When TiNb3Al8 [P4/mmm] is calculated with r2SCAN meta-GGA, the calculated E_gap is 0.00 eV. We ran HSE06 hybrid DFT on MgTlAs [R-3m] and found that its calculated E_gap is 0.00 eV. We ran HSE06 hybrid DFT on CdZnTe2 [R3m] and found that its calculated E_gap is 1.69 eV. As measured, Ni2Mo3O8 (P63mc) has a band gap of 1.7 eV (polar hexagonal A2Mo3O8 (kamiokite type), single crystal, optical transmittance). We ran HSE06 hybrid DFT on Ni2Mo3O8 [P6_3mc] and found that its calculated E_gap is 2.74 eV. We ran HSE06 hybrid DFT on W2Re3O2N8H5 [P1] and found that its calculated E_gap is 1.03 eV. We ran DD-RSH-CAM with spin-orbit coupling on KNaAgSeCl [Cmc2_1] and found that its calculated E_gap is 2.07 eV. When Li18Cd11Sn9SbHS39 [P1] is calculated with HSE06 hybrid DFT, the calculated E_gap is 2.66 eV. When ZnSiAs2 (I-42d) is measured, the band gap is 1.74 eV (chalcopyrite, 300 K). We ran HSE06+D3 on chalcopyrite ZnSiAs2 [I-42d] and found that its calculated E_gap is 1.70 eV. When CsRb3MgF6 [R-3c] is calculated with r2SCAN meta-GGA, the calculated E_gap is 6.13 eV. We ran HSE06 hybrid DFT on NaGdI4 [P2/m] and found that its calculated E_gap is 3.50 eV. When MoTeF10 [P2_1] is calculated with HSE06 hybrid DFT, the calculated E_gap is 3.37 eV. When La6PdI8 [R-3] is calculated with HSE06 hybrid DFT, the calculated E_gap is 0.00 eV. When LiHg2GaTe4 [I-4] is calculated with HSE06 hybrid DFT, the calculated E_gap is 1.27 eV. When CdF2·H2O [P21] is calculated with HSE06 hybrid DFT, the calculated E_gap is 5.83 eV. When Hf3W5Se10Cl6F6 [Amm2] is calculated with HSE06 hybrid DFT, the calculated E_gap is 1.25 eV. When RbTh2(AsO4)3 [C2/c] is calculated with HSE06 hybrid DFT, the calculated E_gap is 6.19 eV. When V11S21 [R-3] is calculated with HSE06 hybrid DFT, the calculated E_gap is 0.53 eV. We ran r2SCAN meta-GGA on Pd2AgHg [P4/mmm] and found that its calculated E_gap is 0.00 eV. We ran HSE06 hybrid DFT on Sr4Zr3Ti3O16 [C2] and found that its calculated E_gap is 3.71 eV. When CdS2 [P2_1/c] is calculated with HSE06 hybrid DFT, the calculated E_gap is 2.12 eV. When Mg22SnTe24 [P-42m] is calculated with HSE06 hybrid DFT, the calculated E_gap is 1.96 eV. We ran HSE06 hybrid DFT on W2As3S4 [P312] and found that its calculated E_gap is 1.19 eV. When SrPd3Se4 [Pm-3n] is calculated with HSE06 hybrid DFT, the calculated E_gap is 0.00 eV. We ran r2SCAN meta-GGA on CsTaF6 [R-3] and found that its calculated E_gap is 7.17 eV. When K4Na4Tl3InAl4F24 [P-42m] is calculated with HSE06 hybrid DFT, the calculated E_gap is 5.07 eV. When Be3SiO [C2/c] is calculated with HSE06 hybrid DFT, the calculated E_gap is 0.11 eV. When GaPO4 (P3121) is measured, the band gap is 7.1 eV. When GaPO4 [Pna2_1] is calculated with HSE06 hybrid DFT, the calculated E_gap is 6.72 eV. When Li2MgHfZrN4 [P2/c] is calculated with HSE06 hybrid DFT, the calculated E_gap is 2.46 eV. We ran r2SCAN meta-GGA on wollastonite (CaSiO3) [P-1] and found that its calculated E_gap is 5.56 eV. We ran HSEsol on Ag2MgSiSe4 [I-42m] and found that its calculated E_gap is 1.78 eV. We ran G0W0 with spin-orbit coupling on Ba3V6O17(O2) [P1] and found that its calculated E_gap is 3.94 eV. We ran r2SCANh on Sr24HfOsW6N32 [P1] and found that its calculated E_gap is 1.23 eV.